r2SCAN+rVV10 gives Pd₅Cl₁₄ [C2/m, monoclinic] a computed E_gap of 0.28 eV.
r2SCAN+rVV10 gives Pa₂O₅ [Ima2, orthorhombic] a formation energy per atom of -3.86 eV/atom.
r2SCAN gives K₂CoO₃ [C2/m, monoclinic] a volumetric mass density of 2.91 g/cm³ and an energy of cohesion of 3.96 eV/atom.
r2SCAN predicts that Au₂HfCl₄F₂ [Fmmm, orthorhombic] has a formation energy per atom of -1.81 eV/atom.
HSE06 predicts that diamond cubic Si [Fd-3m] has a computed E_gap of 1.14 eV. In experiments on it, the band gap is 1.1 eV (diamond cubic).
r2SCAN+rVV10 gives SrCaPb [Pnma, orthorhombic] a shear modulus of 21 GPa and a Young's modulus of 52 GPa.
r2SCAN gives Sc₆OsSi [Pm3̄, cubic] a formation energy per atom of -0.19 eV/atom.
HSE06 predicts that HgGaCl4 [P-1] has a computed E_gap of 3.59 eV.
r2SCAN predicts that KGe₂N₃ [Cmc2₁, orthorhombic] has a net magnetization of 0.00 μB per atom.
r2SCAN gives KCr3Se2S3 [C2/m] an atomic volume of 20.5 A^3/atom.
r2SCAN gives YMn₂Ge₂ [I4/mmm, tetragonal] an absolute value of the spin polarization at E_F of 0.0 %.
r2SCAN+U predicts that CrNbF₆ [P1̄, triclinic] has an incompressibility of 15 GPa.
r2SCAN+D3 predicts that ScSb₃F₁₂ [Cm, monoclinic] has a net magnetization of 0.00 μB per atom.
r2SCAN predicts that La2IrAu [P21/m] has an atomic volume of 26.1 A^3/atom.
r2SCAN predicts that ThPdSn [P6₃mc, hexagonal] has a formation energy per atom of -0.90 eV/atom.
r2SCAN+rVV10 gives Th₃Pt₃As₄ [Imm2, orthorhombic] an atomic volume of 22.0 A^3/atom.
G₀W₀@r2SCAN gives Ca₂Y₂BeN₄ [I4/mmm, tetragonal] (start: r²SCAN) a lowest direct QP gap from one-shot GW starting from r2SCAN of 1.81 eV and a difference between the direct and fundamental band gaps (G0W0 from r2SCAN) of 0.00 eV.
r2SCAN predicts that Zn₂TiGeN₄ [I4̄, tetragonal] has a volumetric mass density of 5.47 g/cm³, an E_compound − E_competing phases of 26 meV atom⁻¹ and an energy of cohesion of 4.51 eV/atom.
r2SCAN predicts that spinel Lu₂MnS₄ has a volumetric mass density of 5.47 g/cm³, an E_compound − E_competing phases of -5 meV atom⁻¹ and an energy of cohesion of 5.37 eV/atom. In the lab, it shows a density of 5.44 g/cm³ (spinel).
r2SCAN gives RbSc(CN2)2 [R-3m] a formation energy per atom of -0.70 eV/atom.
r2SCAN+rVV10 predicts that K₂SrI₄ [Imma, orthorhombic] has an atomic volume of 49.7 A^3/atom.
r2SCAN+rVV10 predicts that PaPS [I4/mmm, tetragonal] has an incompressibility of 121 GPa.
PBE predicts that PbHf₂O₅ [Amm2, orthorhombic] has a computed E_gap of 2.64 eV.
r2SCAN predicts that YAl₂Si₂ [P3̄m1, trigonal] has a formation energy per atom of -0.41 eV/atom.